| Formula | Symmetry | System | Theory | Volume [Å³/atom] | measured |
|---|---|---|---|---|---|
| In₂BNP₂ | #8 | -2.25% [001] uniaxial strain | DFT-HSE06 | 16.8 | - |
| NaCdCl₃ | #221 | - | DFT (LDA) | 26.0 | - |
| YbNi4Zn | F-43m | - | DFT (LDA) | 12.2 | - |
| LiSrAs | #129 | - | PET-OMat-S (machine-learned potential) | 23.6 | LiSrAs (Pnma): volume = 23.13 Å³/atom (295 K, diffraction) |